Simulation summary

Within LDA, Co3PdSi8 [Pmmm, No. 47] is found to have a near-Fermi-level density of states (DOS, window half-width ≈ 0.4 eV) of 0.288 states/eV per atom.

Measurements on BaTiO3 (Pm-3m) find a volume of 12.86 Å³/atom (diffraction). cubic BaTiO3 [Pm-3m] (started as Pm-3m) was studied in PBEsol, where its volume per atom equals 12.5 Å3/atom.

CdSiCS [P3m1, No. 156] (uniaxial ε_[0001] = -1.5%, ε⊥ = 0) was studied in HSE06, where its calculated bandgap equals 1.69 eV.

Within HSE06@PBE, CdB2HfO6 [R-3] (+2.4% biaxial strain in the (0001) plane) is found to have a calculated direct gap Eg,dir of 5.936 eV.

WMoS2Se2 [P3m1] (at 1 GPa) was studied in WC, where its hole eff. mass (directional harmonic avg.) equals 0.749 m_0.

ordered CrW0.5Mo0.5N2 [P3m1, No. 156] (P3m1 configuration, 9% heteroatomic pairs) was studied in PBE, where its unit-cell parameter a equals 2.791 angstrom, its c equals 10.92 angstrom, its density equals 9.917 g/cm³ and its average nearest-neighbour interatomic distance equals 2.092 angstrom.

Within PBEsol, ZnAl2 [P-3m1, No. 164] is found to have a density of 4.239 g/cm³, an average nearest-neighbour interatomic distance of 2.744 angstrom, a unit-cell parameter a of 2.834 angstrom, a c of 13.45 angstrom and a mean Zn-site bond distance (CN = 12) of 2.768 angstrom.

t-Te (-2.4% biaxial strain in (0001), no Poisson relaxation) was studied in PBE+D3, where its energy relative to the unstrained structure equals 9.097 meV atom⁻¹ and its average in-plane stress (tensile positive) equals -2.094 GPa.